Calculated properties

- Hf2Ga2Sn (space group Fdd2): r²SCAN bulk modulus 118 GPa
- Hg3O2 (space group P21/c): r2SCAN+rVV10 magnetic moment 0.00 μB per atom
- ThTeI2 (space group C2/m), gap: HSE06, wavelength: 589, thickness: 500: r2SCAN+D4 with independent particles and HSE06's gap, where absorption reaches 1 per μm (remark: by direct transitions alone, 0.68 eV above the indirect gap) photon energy at which absorption reaches 1 per μm 2.26 eV
- BaHI (space group P4/nmm): r²SCAN density 5.01 g/cm³, energy above competing phases -45 meV/atom, cohesive energy 3.32 eV/atom; vs experiment: density = 4.8 g/cm³ (PbClF type, 298 K)
- C3H2S3 (space group P1): HSE computed band gap 2.41 eV
- NO (space group P21/m): r2SCAN+D4 formation energy 0.29 eV per atom
- MgAl2S4 (space group I-4): HSEsol computed band gap 4.29 eV; vs experiment: MgAl2S4 (Pnma): band gap = 4.33 eV (single crystal, 13 K, optical absorption)
- Mn2PtVO6 (space group R3): r2SCAN+rVV10 formation energy -1.80 eV per atom
- Li4Mn2AgAs3 (space group Imm2): r²SCAN largest atomic moment 4.01 μB, magnetisation 0.00 T, lead of parallel spins over the best other order -410 meV per magnetic atom
- Fe2OCl4 (space group C2/m): r²SCAN computed least direct gap 1.34 eV
- CuMoSe2 (space group Cm): r²SCAN volume 18.6 Å³ per atom
- Sr5NbN5 (space group Pbcm): HSE computed least direct gap 2.26 eV, density 4.69 g/cm³, energy above competing phases -70 meV/atom
- GaSeBr (space group Pnma): DD-r2SCANH with spin-orbit coupling computed band gap 3.73 eV
- NiBe3Al2 (space group Cmcm): GGA-PBEsol magnetic moment 0.00 μB per atom
- K2PdI4 (space group P4/mmm): r2SCAN+rVV10 density 4.05 g/cm³, energy above competing phases 34 meV/atom, cohesive energy 2.78 eV/atom
- Bi2AlCrO6 (space group Pc): r2SCAN+U magnetic moment 0.00 μB per atom
- Nb2CO (space group R-3m): GGA-PBE formation energy -1.15 eV per atom
- NaCr2O5 (space group C2/c): r2SCAN+U volume 11.6 Å³ per atom
- RaBaSiS4 (space group Pnma): r2SCAN+rVV10 magnetic moment 0.00 μB per atom
- KNa2MnF6 (space group P-1): r2SCAN+U largest atomic moment 3.30 μB, magnetisation 0.00 T
- CuNbS3 (space group P21/m): r2SCAN+rVV10 magnetic moment 0.00 μB per atom
- TlInS2 (space group P3121): r2SCANh computed least direct gap 2.60 eV, density 5.33 g/cm³, energy above competing phases 108 meV/atom; vs experiment: TlInS2 (monoclinic layered, C2/c): smallest direct gap = 2.28 eV (300 K, optical measurements)
- ZnIn2S4 (space group I-42d): HSE computed band gap 2.45 eV; vs experiment: ZnIn2S4 (phase not stated): band gap = 2.3 eV
- Cs3TaSnSb4 (space group P21): HSE computed band gap 1.08 eV
- Mn2ScTaO6 (space group R3): r2SCAN+U largest atomic moment 4.19 μB, magnetisation 0.00 T, lead of parallel spins over the best other order -24 meV per magnetic atom
- SrGeO3 (space group Pm-3m): PBE0 band gap by PBE0 2.84 eV; vs experiment: band gap = 2.8 eV (cubic perovskite)
- RbLiMoO4 (space group Cm): r²SCAN volume 18.6 Å³ per atom
- KAg2PS4 (space group I-42m): HSE magnetic moment 0.00 μB per atom
- Tl2HfS3 (space group C2/m): r²SCAN computed band gap 0.74 eV
- BaIr2SnGe (space group P4/nmm): r²SCAN density 10.43 g/cm³, energy above competing phases 38 meV/atom, cohesive energy 5.25 eV/atom, states at Fermi level 0.26 per eV per atom
- Ra2BiNbO6 (space group R-3): HSE computed least direct gap 3.37 eV, density 8.73 g/cm³, energy above competing phases 33 meV/atom
- NiMnVO4 (space group Imma): r2SCAN+U formation energy -2.02 eV per atom